Calculated properties

- CeRu2As2 [I4/mmm], +2% biaxial strain in the (001) plane, other dimensions held: PBEsol net spin moment 0.11 μ_B/atom; vs measured: unstrained CeRu2As2 (I4/mmm): saturation moment per atom = 0.234 μB (powder, in a saturating field, along c, 2 K, high-field magnetisation along the easy axis)
- rhombohedral TlInF₆ [No. 148]: r2SCAN (remark: doubtful: it relaxed to a cell whose proportions differ from the given one's by over 8%) hole effective mass (harmonic mean over directions) 2.192 m₀
- orthorhombic AlRu₂B₂ [No. 65], lattice fixed to that of Fe₂AlB₂: LDA computed band gap 0.00 eV
- cubic GaAlCa₆O₂ [No. 225]: PBEsol average DOS within approximately ±0.2 eV of the Fermi level 0.738 states/eV per atom
- cubic CdZnCu₄O₈ [No. 216]: v2-sregTM average DOS within approximately ±0.4 eV of the Fermi level 0.313 states/eV per atom, spin polarization near E_F 59.16 %, largest atomic spin magnetic moment 0.940 μ_B
- hexagonal Ga₄Se₃S [No. 186]: rev-vdW-DF2 V/N 24.2 Å3/atom
- tetragonal ZnAg₃Y₄ [No. 123]: PBEsol computed band gap 0.00 eV
- alpha-GaAgO₂ [No. 166], uniaxial strain ε = +1.6% along [0001]: r2SCAN (remark: doubtful) hole effective mass (harmonic mean over directions) 0.720 m₀
- tetragonal W₅Ta₄ [No. 139]: LDA V/N 16.1 Å3/atom
- triclinic CF₅NS₂ [No. 2], (100) in-plane biaxial strain of -1%: HSE06+D3 (remark: doubtful) hole effective mass (harmonic mean over directions) 5.862 m₀
- Sb3Se3O [P63/m]: r2SCAN lattice parameter a 8.483 Å, c-axis length 5.966 Å, mass per unit volume 5.522 g/cm³, average distance from each atom to its closest neighbor 2.412 Å
- monoclinic Y₂Sr₂O₂S₃ [No. 12]: MACE-MPA-0 (machine-learned potential) polycrystalline shear modulus in the Voigt-Reuss-Hill approximation 26.41 GPa, Young's modulus E in the Hill approximation 65.98 GPa, Poisson's ratio (Voigt–Reuss–Hill average) 0.249, longitudinal sound velocity v_l (polycrystalline) 4.483 km/s, transverse elastic wave velocity in the polycrystal 2.591 km/s, elastic Debye temperature θ_D 303.0 K
- rhombohedral Ni₄Nb [No. 166]: PBEsol transverse elastic wave velocity in the polycrystal 2.494 km/s, elastic Debye temperature θ_D 366.0 K
- monoclinic AlMn₃Te₆ [No. 6], under 3 GPa pressure: v2-sregTM net spin moment 0.96 μ_B/atom
- Fe3Pt2Ni [C2/m], at 3 GPa: HSE06 computed band gap 0.00 eV
- monoclinic MoSnS₄ [No. 10]: optB88-vdW enthalpy of formation -0.74 eV/atom
- monoclinic AlGa₂In₂Sb₅ [No. 5]: HSE06 computed band gap 0.74 eV
- triclinic C₁₈H₁₀Cl₂ [No. 2], under 4 GPa pressure: rev-vdW-DF2 hole effective mass (harmonic mean over directions) 1.940 m₀
- monoclinic Al₂Se₃S₂ [No. 8], uniaxial strain ε = -2% along [010]: r2SCAN V/N 23.7 Å3/atom
- hexagonal AuTa₄C₂As [No. 187], (0001) in-plane biaxial strain of -0.8%: PET-MAD-S 1.6 (machine-learned potential) V/N 14.4 Å3/atom
- GeSSe, freestanding sheet: LDA+SOC (remark: doubtful) work function φ 6.13 eV
- La4CuO7 [C2/m], at 10 GPa: r2SCAN V/N 14.1 Å3/atom
- tetragonal AlNi₂Cd [No. 123]: r²SCAN+rVV10 V/N 13.1 Å3/atom
- orthorhombic RhY₄Te₃ [No. 65]: OFR2 average DOS within approximately ±0.2 eV of the Fermi level 0.710 states/eV per atom
- monoclinic Nb₃TaN₄ [No. 8]: SCAN computed band gap 0.00 eV
- monoclinic C₁₀H₁₀Cl₄N₂Pt [No. 12], under 1 GPa pressure: WC computed E_g (direct) 0.829 eV
- orthorhombic ZrPdCoSi₂ [No. 22], F222-type ordering: PET-OMat-S (machine-learned potential) enthalpy of formation -0.77 eV/atom
- BaAsBS4 [C2/m]: PBEsol V/N 24.4 Å3/atom
- monoclinic FeMn₅ [No. 8], (100) in-plane biaxial strain of -0.8%: r2SCAN average DOS within approximately ±0.2 eV of the Fermi level 1.160 states/eV per atom, strain energy 2.267 meV atom⁻¹, average in-plane stress (tensile positive) -4.460 GPa
- tetragonal Al₂ZnGeO₆ [No. 123]: PBEsol V/N 10.4 Å3/atom
- Ga2TaSbO8 [Cmmm], at 3 GPa: r2SCAN computed E_g (direct) 2.421 eV
- monoclinic BiLuH₂O₂S₂ [No. 6], lattice fixed to that of YLuH₂O₂S₂: LAK (remark: doubtful) hole effective mass (harmonic mean over directions) 0.323 m₀